First-principles data

Calculations on ordered Na1.25Li0.75O (P-42m) with vdW-DF3-opt2 yield a calculated band gap of 2.8 eV.
With DD-r²SCANH with spin-orbit coupling, we obtain for RbSrCO3F (P-6m2) a calculated band gap of 8.7 eV.
Calculations on ZrMo5Tc6 (P4/mmm) with DFT (r2SCAN) yield a calculated band gap of 0.0 eV.
With hybrid DFT (HSE06), we obtain for AlHgCl4 (P-1) a calculated band gap of 3.9 eV.
Calculations on ZnCu4Ni (Cmmm) with DFT (r2SCAN) yield a calculated band gap of 0.0 eV.
As measured, La2O3 (P-3m1) has a band gap of 5.5 eV (optical edge). Calculations on hexagonal lanthanum oxide (P-3m1) with hybrid DFT (HSE06) yield a calculated band gap of 5.3 eV.
Calculations on YBi3O6 (Ia-3) with hybrid DFT (HSE06) yield a calculated band gap of 3.6 eV.
Calculations on Ga2MgAs2Se2S2 (P-3m1) with hybrid DFT (HSE06) yield a calculated band gap of 1.3 eV.
Calculations on In5LiTe8 (P-42m) with hybrid DFT (HSE06) yield a calculated band gap of 1.4 eV.
Calculations on Pd2ZnAl (P4/mmm) with DFT (r2SCAN) yield a calculated band gap of 0.0 eV.
With hybrid DFT (HSE06), we obtain for MgB2C2 (Pbcn) a calculated band gap of 1.7 eV.
Calculations on KGe5P7 (Pmc2_1) with r²SCAN+rVV10 yield a calculated band gap of 1.6 eV.
Calculations on Sn2K (Imma) with DFT (r2SCAN) yield a calculated band gap of 0.0 eV.
Measurements on NaSbSe2 (Fm-3m) find a band gap of 1.3 eV (298 K, approximate). With G0W0 with spin-orbit coupling, we obtain for NaSbSe2 (R-3m) a calculated band gap of 1.2 eV.
In experiments on PbCl2 (Pnma), the band gap is 4.86 eV (probably a direct gap, at an unstated temperature, from optical spectra, on microcrystals embedded in NaCl). With hybrid DFT (HSE06), we obtain for lead chloride (P-3m1) a calculated band gap of 3.6 eV.
With hybrid DFT (HSE06), we obtain for chalcopyrite NaPN2 a calculated band gap of 6.2 eV.
With hybrid DFT (HSE06), we obtain for BiIrTe (P213) a calculated band gap of 1.0 eV.
Experimentally, Cd0.5Zn0.5Se (alloy, F-43m) has a band gap of 2.1 eV (experimental value quoted from Adachi's 2009 compilation). With GW (G0W0@r²SCAN), we obtain for ordered Cd0.5Zn0.5Se (P3m1) (start: r²SCAN) a calculated band gap of 1.9 eV.
With DFT (r2SCAN), we obtain for AlDyCaO4 (I4mm) (remark: 4f levels left out) a calculated band gap of 4.2 eV.
Calculations on GaRbTe2 (I4/mcm) with hybrid DFT (HSE06) yield a calculated band gap of 1.5 eV.
With r²SCAN+rVV10, we obtain for CsSbB6O12 (R-3) a calculated band gap of 5.5 eV.
With DD-RSH-CAM with spin-orbit coupling, we obtain for Ca3In2N4 (Pnnm) a calculated band gap of 1.9 eV.
With DFT (r2SCAN), we obtain for GePoO4 (I4_1/amd) a calculated band gap of 3.7 eV.
Calculations on Cs2GeTeS2 (C2/m) with r²SCAN+rVV10 yield a calculated band gap of 1.9 eV.